Li3SrMnN3 (R-3): calculated and measured properties

Band gap: calculated: HSE06 hybrid DFT 2.67 eV; r2SCAN meta-GGA 1.39 eV; DFT (PBE) 0.88 eV | experiment: 1.11 eV (powder, diffuse reflectance)
Volume: calculated: r2SCAN meta-GGA 11.61 Å³/atom; DFT (PBE) 11.74 Å³/atom | experiment: 11.82 Å³/atom (diffraction)